Measurements on TiNiSi (Pnma) find a volume of 13.19 Å³/atom (diffraction). When orthorhombic TiNiSi [Pnma] is calculated with DFT-PBE, the V/N is 13.2 Å^3/atom.
Measurements on CuO (tenorite, C2/c) find a work function of 5.3 eV. We ran DFT-PBEsol on the (101) surface of tetragonal CuO [P4₂/mmc] (t_film = 10.1 Å) and found that its electron work function is 5.43 eV.
When tetragonal LaYP₂O₈ [I4̄m2] is calculated with DFT-PBEsol, the calculated band gap is 5.55 eV.
We ran DFT-PBEsol on ScCdInO4 [R3m] and found that its lattice parameter along the a axis is 3.455 angstrom and its unit-cell parameter c is 27.85 angstrom.
We ran DFT-PBEsol on MoRu [P-6m2] and found that its N(E) within ~0.2 eV of E_F is 0.892 states/eV per atom and its average band velocity magnitude at E_F is 5.107 10⁵ m/s.
When a 2D form of ordered CoI₁.₅Cl₀.₅ is calculated with PET-OMat-S (machine-learned potential), the mixing enthalpy ΔH_mix with respect to CoCl₂ and CoI₂ in the same 2D structure is 22.08 meV/atom.
When cubic LiBeIrCu [F4̄3m] is calculated with LDA (VWN) (remark: doubtful), the N(E) within ~0.2 eV of E_F is 0.225 states/eV per atom.
When cubic Na₂BiNbO₆ [Fm3̄m] is calculated with DFT-PBEsol, the enthalpy of formation is -1.81 eV per atom.
We ran DFT (LDA) on the (11-20) surface of CdSnSeTe [R3m] (4.3 Å film) and found that its IP is 5.26 eV.
Measurements on BN (R3m) find an optical gap of 6.15 eV (film, 1 layer, 4 K, deep-UV reflectance contrast). We ran rev-vdW-DF2 on a 2D form of rhombohedral BN (thickness of 3 layers) and found that its calculated band gap is 4.19 eV.
When a neutral aluminum monovacancy (next to 8 Al, 3 Nb and 1 Ti) in monoclinic TiNbAl₆ [C2/m] (periodic cell with 24 atoms) is calculated with DFT-PBEsol, the N(E) within ~0.4 eV of E_F is 0.509 states/eV per atom.
When monoclinic WAsBr [Pm] is calculated with r2SCAN+D3(BJ), the density is 8.841 g/cm³, the ⟨d_NN⟩ is 2.565 angstrom, the lattice parameter along the a axis is 6.144 angstrom, the b is 3.278 angstrom, the unit-cell parameter c is 12.64 angstrom and the lattice angle β of the conventional cell is 92.50 deg.